Computed values

When ordered Cd0.5Mg0.5Te (space group P3m1) is calculated with GGA-PBE, the atomic volume is 35.4 Å3/atom.
We ran GGA-PBE on NbHfN2 (space group P-6m2) (uniaxial strain ∥ [11-20]: -1%) and found that its atomic volume is 11.1 Å3/atom.
When AlB2-type yttrium diboride is calculated with LDA, the atomic volume is 11.5 Å3/atom. When it is measured, the volume is 11.98 Å³/atom (diffraction).
When w-boron arsenide (-1.2% (0001) biaxial strain) is calculated with GFN1-xTB (tight binding), the atomic volume is 12.8 Å3/atom. In experiments on unstrained BAs (F-43m), the volume is 13.63 Å³/atom (diffraction).
We ran PET-MAD-S 1.6 (machine-learned potential) on Au3Ca (space group I4/mmm) and found that its atomic volume is 19.7 Å3/atom.
We ran MACE-MPA-0 (machine-learned potential) on PdMg2 (space group P6222) and found that its atomic volume is 19.3 Å3/atom.
When TlKTeCl6 (space group I-4m2) is calculated with PET-OMat-S (machine-learned potential), the atomic volume is 31.1 Å3/atom.
When cubic perovskite Rh3YB (+4.5% (110) biaxial strain) is calculated with GGA-PBE, the atomic volume is 15.8 Å3/atom. In the lab, unstrained Rh3YB (Pm-3m) shows a volume of 14.44 Å³/atom (diffraction).
We ran GGA-PBEsol on TiGeSi (space group F222) (-1% biaxial strain in the (001) plane) and found that its atomic volume is 14.4 Å3/atom.
When PdTaGe (space group P4/nmm) is calculated with PET-MAD-S 1.6 (machine-learned potential), the atomic volume is 16.7 Å3/atom.
When ordered AlP0.5As0.5 (space group R3m) (+3% (0001) biaxial strain) is calculated with MACE-MPA-0 (machine-learned potential), the atomic volume is 22.8 Å3/atom.
We ran GGA-PBEsol on SnTi3 (space group Fm-3m) and found that its atomic volume is 17.3 Å3/atom.
We ran PBE+D3(BJ) on PbGePAs (space group R3m) (at p = 2 GPa) and found that its atomic volume is 27.0 Å3/atom.
When 18H-SiC (space group P3m1) (+2% biaxial strain in the (11-20) plane) is calculated with GGA-PBEsol, the atomic volume is 10.7 Å3/atom. As measured, unstrained SiC (R3m) has a volume of 10.33 Å³/atom (diffraction).
We ran r²SCAN on yttrium bromide (space group Pm-3m) and found that its atomic volume is 43.0 Å3/atom.
We ran r²SCAN on ordered Sn0.5Si0.5O2 (space group Pmma) and found that its atomic volume is 22.1 Å3/atom.
We ran r²SCAN on MoHfN2 (space group P-6m2) and found that its atomic volume is 12.6 Å3/atom.
When CdPd (space group Pm-3m) is calculated with GGA-PBEsol, the atomic volume is 16.6 Å3/atom. Experimentally, CdPd (P4/mmm) has a volume of 16.64 Å³/atom (diffraction).
When rock-salt aluminum nitride is calculated with rev-vdW-DF2, the atomic volume is 8.4 Å3/atom. In the lab, AlN (P63mc) shows a volume of 10.43 Å³/atom (diffraction).
We ran r²SCAN on CrIn2F4 (space group I4/mmm) and found that its atomic volume is 17.5 Å3/atom.
We ran r²SCAN on CsCl-type CsI (space group Pm-3m) and found that its atomic volume is 49.1 Å3/atom. In experiments on it, the volume is 47.62 Å³/atom (diffraction).
When Al3Cu3Ag2 (space group C2/m) (at p = 6 GPa) is calculated with r²SCAN, the atomic volume is 13.6 Å3/atom.
We ran LDA on Zn2NaGe2 (space group I4/mmm) (uniaxial strain ∥ [001]: +2%) and found that its atomic volume is 18.0 Å3/atom.
We ran GGA-PBE on cristobalite-type AlPO4 (space group I-4) and found that its atomic volume is 16.1 Å3/atom. In experiments on AlPO4 (P3121), the volume is 12.86 Å³/atom (diffraction).